DFT results

- orthorhombic AlNi3 (Pmmn), with the lattice vectors of Cu3Al: DFT-PBEsol computed band gap Eg 0.0 eV [experimental value: unstrained AlNi3 (phase not stated): band gap 0 eV (metallic, no gap)]
- monoclinic SnCdCu2O4 (C2/m): revPBE computed band gap Eg 0.2 eV
- W2Re2SSe7 (Pm), +1.2% uniaxial strain along [100]: r2SCAN+D3(BJ) computed band gap Eg 0.0 eV
- tetragonal CuCo3 (I4/mmm): AM05 computed band gap Eg 0.0 eV
- W2Mo2S3Se5 (P3m1): PBE+D3(BJ) computed band gap Eg 0.6 eV
- perovskite-type RbNbO3 (Amm2), -1.2% uniaxial strain along [001]: PBE0 computed band gap Eg 4.2 eV
- CrAsS4, isolated sheet, +1.5% in-plane biaxial strain: SCAN (remark: not the ground state) computed band gap Eg 0.8 eV
- monoclinic Fe2Mn (C2/m), uniaxial [001] strain of -1.2%: DFT-PBEsol computed band gap Eg 0.0 eV
- cubic SnMg2: DFT-r2SCAN computed band gap Eg 0.2 eV [experimental value: band gap 0.36 eV (antifluorite, 0 K)]
- rutile-type SiO2, shear strain of +1.2% between the [001] and [100] directions: DFT-PBE computed band gap Eg 5.0 eV [experimental value: unstrained SiO2 (P42/mnm): optical gap 8.75 eV (single crystal, 290 K, optical absorption threshold)]
- trigonal ordered CdS0.5Se0.5 (P3m1), uniaxial [0001] strain of +3%: PBE+D3(BJ) computed band gap Eg 0.6 eV
- cubic Fe4NbZr (F-43m): LAK computed band gap Eg 0.0 eV
- rhombohedral Ga2InScO6 (R3), +0.8% equibiaxial strain in (0001): DFT-PBEsol computed band gap Eg 2.7 eV
- trigonal ordered SnS0.5Se1.5 (P3m1), -0.75% equibiaxial strain in (0001): mBJ computed band gap Eg 1.1 eV
- beta′-AgMg, P = 12 GPa: PBE+D3 computed band gap Eg 0.0 eV [experimental value: AgMg (Pm-3m) at ambient pressure: band gap 0 eV (metallic, no gap)]
- rhombohedral HfSiC2 (R3m): DFT-r2SCAN computed band gap Eg 1.6 eV
- orthorhombic Li2MgSiS4 (Pmn2_1): r2SCAN+D4 computed band gap Eg 3.8 eV
- LiNO3 (R-3c): HSE06@PBE computed band gap Eg 5.4 eV
- tetragonal ZrPCl (P-4m2), P = 2 GPa: TPSS computed band gap Eg 0.5 eV
- MoReS4 (P-3m1): DFT-r2SCAN computed band gap Eg 0.0 eV
- rhombohedral Cu3Ir (R-3m): DFT-PBE computed band gap Eg 0.0 eV
- trigonal MoTiSe3Te (P3m1): PBE+D3(BJ) computed band gap Eg 0.0 eV
- hexagonal ordered Sn0.5Si0.5O2 (P-6m2): DFT-HSE06 computed band gap Eg 4.7 eV
- orthorhombic CsB2C6 (Amm2), uniaxial [010] strain of -1.6%: DFT (LDA) computed band gap Eg 0.0 eV